Within DFT-PBEsol, tetragonal Bi1 Zr2 [#139] is found to have an atomic volume of 23.1 Å³/atom.

Within DFT-r2SCAN, tetragonal Cl1 Lu1 O1 [#129] is found to have an atomic volume of 17.3 Å³/atom.

monoclinic C2 La2 Te1 [#14] was studied in r2SCAN+rVV10, where its atomic volume equals 23.9 Å³/atom.

Within DFT-r2SCAN, Li4Pd3H3 [P4/mmm] is found to have an atomic volume of 10.4 Å³/atom.

Within r2SCAN+rVV10, monoclinic Cl4 Cs2 Zn1 [#11] is found to have an atomic volume of 32.2 Å³/atom.

Within r2SCAN+rVV10, monoclinic Cl5 Cs3 I1 Sc1 [#9] is found to have an atomic volume of 35.2 Å³/atom.

monoclinic H1 Li5 O3 [#8] was studied in DFT-r2SCAN, where its atomic volume equals 8.1 Å³/atom.

NaCl-type CdSe was studied in DFT-PBE, where its atomic volume equals 23.6 Å³/atom. In the lab, CdSe (P63mc) shows a volume of 28.05 Å³/atom (diffraction).

Within DFT-r2SCAN, cubic Cs3 F6 Y1 [#225] is found to have an atomic volume of 24.5 Å³/atom. When Cs3 F6 Y1 (I4/mmm) is measured, the volume is 23.21 Å³/atom (diffraction).

Within DFT-r2SCAN, tetragonal ordered Ge0.5Si0.5O2 [#109] is found to have an atomic volume of 8.5 Å³/atom.

Within DFT-r2SCAN, triclinic Cs8 O9 Sb2 [#2] is found to have an atomic volume of 26.9 Å³/atom.

tetragonal In1 Po1 Th1 [#129] was studied in DFT-r2SCAN, where its atomic volume equals 31.3 Å³/atom.

Within DFT-r2SCAN, HfRuGe [P-62m] is found to have an atomic volume of 16.2 Å³/atom.

Within DFT-r2SCAN, orthorhombic ordered Cs0.5Li0.5H [#53] is found to have an atomic volume of 31.5 Å³/atom.

Within DFT-r2SCAN, Na2SO4 [Cmcm] is found to have an atomic volume of 12.3 Å³/atom. Experiment gives it a volume of 12.57 Å³/atom (diffraction).

Within DFT-r2SCAN, Ac2Ru2Al [Cmce] is found to have an atomic volume of 23.7 Å³/atom.

monoclinic Co1 Ir1 K2 S4 [#10] was studied in r2SCAN+rVV10, where its atomic volume equals 18.9 Å³/atom.

PrMg [Pm-3m] was studied in DFT-r2SCAN, where its atomic volume equals 30.2 Å³/atom. Experimentally, it has a volume of 29.32 Å³/atom (diffraction).

Within DFT-r2SCAN, monoclinic In1 K2 O4 Y1 [#10] is found to have an atomic volume of 15.3 Å³/atom.

LaHfRh2 [Cmcm] was studied in r2SCAN+rVV10, where its atomic volume equals 20.3 Å³/atom.

orthorhombic F3 Nb1 O1 [#44] was studied in r2SCAN+rVV10, where its atomic volume equals 12.8 Å³/atom.

orthorhombic La3 Ni4 Si4 [#71] was studied in DFT-r2SCAN, where its atomic volume equals 18.5 Å³/atom.

KLiZnO2 [C2/m] was studied in HSE06+D3, where its atomic volume equals 12.7 Å³/atom.

Within DFT-PBEsol, L10 PdCd is found to have an atomic volume of 16.5 Å³/atom. When PdCd (P4/mmm) is measured, the volume is 16.64 Å³/atom (diffraction).

OsRhPt7Au [Pm] was studied in DFT-r2SCAN, where its atomic volume equals 15.2 Å³/atom.

Li2Nb8Rh7Pt2 [I4/mmm] was studied in DFT-r2SCAN, where its atomic volume equals 15.5 Å³/atom.

Within DFT-r2SCAN, cubic Ag1 Pd1 Y2 [#225] is found to have an atomic volume of 22.6 Å³/atom.

ScPdSi [Pnma] was studied in DFT-r2SCAN, where its atomic volume equals 16.5 Å³/atom.

rhombohedral P2 Se6 Zn2 [#148] was studied in HSE06+D3, where its atomic volume equals 21.6 Å³/atom.

Nd3CuAl5 [Pmma] was studied in DFT-r2SCAN, where its atomic volume equals 22.6 Å³/atom.

orthorhombic Al1 Ba2 Pd2 [#43] was studied in DFT-r2SCAN, where its atomic volume equals 27.3 Å³/atom.

Within DFT-r2SCAN, scheelite-type HfSiO4 [#88] is found to have an atomic volume of 9.7 Å³/atom. Experiment gives HfSiO4 (I41/amd) a volume of 10.73 Å³/atom (diffraction).